Calculated properties

Experiment gives W (Im-3m) a volume of 15.85 Å³/atom (diffraction). With HSEsol, we obtain for alpha-tungsten a volume of 16 Å3/atom.

Calculations on terbium phosphate (I4_1/amd, No. 141) with PBE yield an electronic dielectric constant of 3.30.